Simulation summary

Crystal & Symmetry & Theory & Remark & Highest-frequency Γ mode without LO–TO splitting [cm-1] & experimental value \\
\hline
galena (PbS) & Fm-3m & optB86b-vdW & without LO-TO splitting & 70 & highest zone-centre phonon 65 cm⁻¹ (at 300 K) \\
3C-AlN & - & GGA-PBEsol & without LO-TO splitting & 649 & AlN (F-43m): highest zone-centre phonon 646 cm⁻¹ (film, infrared spectroscopic ellipsometry) \\
rock-salt EuSe & Fm-3m & PBE0 & without LO-TO splitting & 120 & zone-centre TO phonon 127.8 cm⁻¹ (cubic, 300 K, IR measurement) \\
cubic CrN & - & optB86b-vdW & without LO-TO splitting & 545 & CrN (Fm-3m): highest zone-centre phonon 403 cm⁻¹ (film, 300 K, far-infrared ellipsometry) \\
ZnAl$_2$O$_4$ spinel & - & HSE & without LO-TO splitting & 785 & highest zone-centre phonon 758 cm⁻¹ (single crystal, Raman) \\
scheelite LiYF$_4$ & - & r²SCAN+rVV10 & without LO-TO splitting & 490 & highest zone-centre phonon 447 cm⁻¹ (Raman) \\
monoclinic CuO & C2/c & PBEsol, harmonic, on the crystal relaxed again in that & without LO-TO splitting & 539 & highest zone-centre phonon 633.5 cm⁻¹ (monoclinic tenorite, powder, in situ Raman) \\
ZnMn2O4 & I41/amd & rev-vdW-DF2 & without LO-TO splitting & 645 & highest zone-centre phonon 679 cm⁻¹ (tetragonal spinel, ceramic, 300 K, micro-Raman scattering) \\